DFT results

In experiments on FeTbSi (P4/nmm), the saturation moment per atom is 1.37 μB (PbFCl type). At the r2SCAN level, FeTbSi in P4/nmm (remark: 4f moments left out) shows a largest atomic moment of 2.36 μB, a magnetisation of 0.00 T, a size of the spin polarisation at Fermi level of 0.00 % and a lead of parallel spins over the best other order of -35 meV per magnetic atom.
At the r2SCAN level, Mo4Bi3O16 in Cc (remark: the magnetic order is undecided) shows a largest atomic moment of 0.28 μB, a magnetisation of 0.04 T, a size of the spin polarisation at Fermi level of 57 % and a lead of parallel spins over the best other order of 0.0 meV per magnetic atom.
At the r2SCAN level, U4MnN8 in I4/mmm shows a largest atomic moment of 2.50 μB, a magnetisation of 0.15 T and a lead of parallel spins over the best other order of -35 meV per magnetic atom.
According to r2SCAN, GaCoHf in P-62m (remark: the magnetic order is undecided) has a largest atomic moment of 0.90 μB, a magnetisation of 0.07 T, a size of the spin polarisation at Fermi level of 0.00 % and a lead of parallel spins over the best other order of -19 meV per magnetic atom.
At the r2SCAN level, NiCo2N in C2221 shows a largest atomic moment of 1.44 μB, a magnetisation of 0.00 T, a size of the spin polarisation at Fermi level of 0.00 % and a lead of parallel spins over the best other order of -29.8 meV per magnetic atom.
At the r²SCANh level, CoRb2Te3O12 in R-3m shows a largest atomic moment of 0.89 μB and a magnetisation of 0.05 T.
According to r²SCAN+U, Al3VO6 in C2/c has a largest atomic moment of 1.49 μB, a magnetisation of 0.00 T and a lead of parallel spins over the best other order of -67 meV per magnetic atom.
At the r²SCAN+U level, OsNi7O8 in Fmm2 shows a largest atomic moment of 1.65 μB, a magnetisation of 0.00 T, a size of the spin polarisation at Fermi level of 0.00 % and a lead of parallel spins over the best other order of -61.8 meV per magnetic atom.
According to r2SCAN, Na7EuBe8SiO32As7 in I-4 (remark: the magnetic order is undecided) has a largest atomic moment of 6.73 μB, a magnetisation of 0.12 T and a lead of parallel spins over the best other order of 0.0 meV per magnetic atom.
According to r²SCAN+U, Fe2Si2O7 in C2/m has a largest atomic moment of 4.01 μB, a magnetisation of 0.00 T and a lead of parallel spins over the best other order of -38 meV per magnetic atom.
According to r2SCAN, AgS2O7 in C2/c (remark: the magnetic order is undecided) has a largest atomic moment of 0.52 μB, a magnetisation of 0.08 T and a lead of parallel spins over the best other order of 1 meV per magnetic atom.
At the r2SCAN level, Sn2Co2ScLi in P-3m1 shows a largest atomic moment of 1.69 μB, a magnetisation of 0.00 T, a size of the spin polarisation at Fermi level of 0.00 % and a lead of parallel spins over the best other order of -39 meV per magnetic atom.
At the r2SCAN level, ScRu4Ga4 in I4mm (remark: the magnetic order is undecided) shows a largest atomic moment of 0.25 μB, a magnetisation of 0.05 T, a size of the spin polarisation at Fermi level of 36 % and a lead of parallel spins over the best other order of 0.0 meV per magnetic atom.
According to r2SCAN, Ru2Fe2Ta3 in I4/mmm (remark: the magnetic order is undecided) has a largest atomic moment of 2.34 μB, a magnetisation of 0.41 T, a size of the spin polarisation at Fermi level of 27 % and a lead of parallel spins over the best other order of 2 meV per magnetic atom.
At the r2SCAN level, V3Mg3LiO7 in R3 shows a largest atomic moment of 2.01 μB, a magnetisation of 0.00 T and a lead of parallel spins over the best other order of -206 meV per magnetic atom.
Measurements on FeGe (P213) find an ordered moment of 1 μB (cubic B20, for Fe, quoted from earlier work) and a saturation moment per atom of 0.5 μB (cubic B20). According to r2SCAN, B20 FeGe in P213 has a largest atomic moment of 2.26 μB, a magnetisation of 0.00 T, a size of the spin polarisation at Fermi level of 0.00 % and a lead of parallel spins over the best other order of -16 meV per magnetic atom.